How well do first-principles methods describe RbFeMo2O8 (P-3m1)?

Lattice constant a. Calculations give 5.708 Å with r²SCAN+U, 5.751 Å with rVV10, 5.695 Å with HSE06, 5.681 Å with r²SCAN+rVV10, 5.714 Å with vdW-DF-cx, 5.709 Å with AM05, 5.689 Å with r²SCAN+D4, 5.7 Å with r²SCAN, 5.728 Å with optB88-vdW, 5.695 Å with PBE0, 5.754 Å with PBE, 5.692 Å with PBEsol, 5.506 Å with LDA and 5.71 Å with vdW-DF3-opt2. Experiment gives 5.69 Å.

Electronic dielectric constant. Calculations give 3.6 with r²SCAN+U shifted to the HSE06 gap. In the lab it is 4.01 (single crystal, in the basal plane, FTIR reflectivity).

Lattice constant c. Calculations give 7.868 Å with B3LYP, 7.393 Å with vdW-DF-cx, 7.7 Å with PBE0, 7.472 Å with r²SCAN+U, 8.322 Å with revPBE, 7.369 Å with r²SCAN+D4, 7.458 Å with r²SCAN, 8.036 Å with BLYP, 7.702 Å with HSE06, 7.791 Å with PBE, 7.065 Å with LDA, 7.459 Å with PBEsol, 7.345 Å with vdW-DF3-opt2 and 8.376 Å with RPBE. In the lab it is 7.48 Å.